trigonal GeSi3C3Sn (space group P3m1, No. 156) ((0001) plane strained biaxially by +3%) was studied in SCAN, where its D(E) averaged from about 0.2 eV below to about 0.2 eV above EF equals 0.105 states/eV per atom.
YIn3Ga2N6 (space group P3m1) was studied in r2SCAN, where its E_form equals -0.26 eV/atom.
Within PBEsol, γ-titanium aluminide (space group P4/mmm, No. 123) is found to have a cell volume per atom of 15.8 Å^3/atom.
Within LDA, rhombohedral RuCo3Si4 (space group R3, No. 146) ((0001) plane strained biaxially by -2%) is found to have a calculated bandgap of 0.00 eV.
hexagonal ThRh2 (space group P63/mmc, No. 194) was studied in r2SCAN, where its D(E) averaged from about 0.2 eV below to about 0.2 eV above EF equals 0.251 states/eV per atom.
Within HSE06, an atomically thin sheet of Zr2Se3S is found to have a CBM depth below vacuum of 5.02 eV.
Within MACE-MPA-0 (machine-learned potential), tetragonal TaNbO4 (space group P-421m, No. 113) (+2.25% [001]/[100] shear strain) is found to have a total energy per atom referenced to zero strain of 1.331 meV atom⁻¹ and a shear stress component of 1.560 GPa.
monoclinic IrPt3Ni4Si8 (space group Pm, No. 6) was studied in r2SCAN, where its D(E) averaged from about 0.4 eV below to about 0.4 eV above EF equals 0.252 states/eV per atom.
tetragonal LaLuAl2O6 (space group P4/mmm, No. 123) was studied in PBEsol, where its calculated lowest direct bandgap equals 3.336 eV.
Within PET-OMat-S (machine-learned potential), Cu (space group Fm-3m) (+2% uniaxial strain along [111]) is found to have a total energy per atom referenced to zero strain of 2.765 meV atom⁻¹ and a uniaxial stress (tension positive) of 3.699 GPa.
tetragonal CoAl5 (space group P4/mmm, No. 123) was studied in MACE-MPA-0 (machine-learned potential), where its cell volume per atom equals 14.7 Å^3/atom.
rhombohedral Sr2BiTaO6 (space group R-3, No. 148) was studied in PBEsol (remark: doubtful), where its me* equals 0.80 m0.
YSc2InN4 (space group I4/mmm) was studied in revPBE, where its E_form equals -1.09 eV/atom.
hexagonal RbBiTe2 (space group P63/mmc, No. 194) was studied in PBE, where its lowest zone-center optical phonon frequency (negative if imaginary) equals 21.88 cm^-1.
Within LDA (VWN), trigonal Ta4RuS8 (space group P-3m1, No. 164) ((0001) plane strained biaxially by +1.5%) is found to have a D(E) averaged from about 0.4 eV below to about 0.4 eV above EF of 0.489 states/eV per atom.
Within PBEsol, tetragonal Na3Ca2Cl7 (space group I4/mmm, No. 139) is found to have an E_form of -2.00 eV/atom.
Experimentally, SiO2 (P3221) has a volume of 12.54 Å³/atom (diffraction). α-quartz SiO2 (space group P3221) was studied in PBE, where its cell volume per atom equals 13.0 Å^3/atom.
tetragonal Ag2Cd (space group I4/mmm, No. 139) ((001) plane strained biaxially by +0.75%) was studied in PET-OMAD-S (machine-learned potential) (remark: without LO-TO splitting), where its top zone-centre optical mode equals 138 cm^-1.
Within GFN1-xTB (tight binding), wurtzite gallium nitride (space group P63mc, No. 186) is found to have a lowest zone-center optical phonon frequency (negative if imaginary) of 97.10 cm^-1.
TaNb2Ru9 (space group Cmmm) (+1.6% biaxial strain in the (100) plane) was studied in PET-OMat-S (machine-learned potential), where its total energy per atom referenced to zero strain equals 10.74 meV atom⁻¹ and its mean in-plane stress (negative in compression) equals 7.060 GPa.
monoclinic Na2H2OSe (space group Pm, No. 6) was studied in LDA, where its calculated lowest direct bandgap equals 2.506 eV.
cubic Ni2AgSn (space group Fm-3m, No. 225) (biaxially strained by +2.4% in the (111) plane, cell otherwise fixed) was studied in PBEsol, where its total DOS at the Fermi energy equals 0.588 states/eV per atom, its average Fermi velocity equals 6.029 10⁵ m/s, its total energy per atom referenced to zero strain equals 17.28 meV atom⁻¹ and its mean in-plane stress (negative in compression) equals 7.628 GPa.
An atomically thin sheet of BiSbSe2Te was studied in PBEsol, where its lowest zone-center optical phonon frequency (negative if imaginary) equals 47.34 cm^-1.
Within r2SCAN, an atomically thin sheet of MoSSe (biaxial strain ε∥ = -1%) (remark: without LO-TO splitting) is found to have a top zone-centre optical mode of 429 cm^-1.